compound & space group & case & method & remark & result & experiment \\
\hline
Sb$_4$Se$_3$ & R$\bar{3}$m, rhombohedral & under 3 GPa & LDA & - & lowest optical phonon at the zone centre (negative if imaginary) 47.35 cm⁻¹ & - \\
Sr$_2$RuGa & R3m, rhombohedral & under biaxial strain of +0.75% in the (0001) plane & r2SCAN & - & density of states within about 0.2 eV of the Fermi level 0.791 states/eV per atom; mean Fermi velocity 3.882 10⁵ m/s; energy relative to the unstrained cell 1.334 meV/atom; mean in-plane stress, positive in tension 0.793 GPa & - \\
HfMoSe4 & C2/m & - & r2SCAN+rVV10 & - & density of states within about 0.2 eV of the Fermi level 0.295 states/eV per atom; spin polarisation near the Fermi level 91.12 %; largest spin moment on one atom 1.764 μB & - \\
KAlSbH & R3m & +2% biaxial strain in the (0001) plane & r2SCAN & - & strain normal to the (0001) plane -0.793 % & - \\
Ag$_2$CdSiSe$_4$ & I$\bar{4}$2m, tetragonal & -1% axial strain in the [001] direction & rMS-RPBEl & - & volume 26.2 Å³/atom & - \\
VTi$_3$C$_4$ & I4/mmm, tetragonal & - & PET-MAD-S 1.6 (machine-learned potential) & without LO-TO splitting & highest zone-center phonon 645 cm-1 & - \\
ZrAgZn & P$\bar{6}$m2, hexagonal & - & r2SCAN & doubtful & density of states within about 0.2 eV of the Fermi level 0.605 states/eV per atom & - \\
B$_7$N$_5$P$_2$ & I$\bar{4}$m2, tetragonal & - & mBJ & - & calculated smallest direct gap 1.935 eV & - \\
BaSrAu4Ag2Zn4 & C2/m & - & vdW-DF-cx & - & density of states within about 0.4 eV of the Fermi level 0.372 states/eV per atom & - \\
CdTiO3 & Pnma & - & PBEsol & - & volume 10.9 Å³/atom & CdTiO3 (Pna21): volume 11.03 Å³/atom (diffraction) \\
GaAlB$_3$N$_5$ & R3m, rhombohedral & (0001) in-plane biaxial strain of +1.5%, no out-of-plane cell relaxation & r2SCAN & - & mean distance to the nearest neighbour 1.630 Å; shortest distance from Al to its first shell of neighbours 1.802 Å; longest distance from Al to its first shell of neighbours 1.881 Å & - \\
Ge3Sc2Se2Te4 & R3m & - & HSE06 & - & calculated band gap 0.00 eV & - \\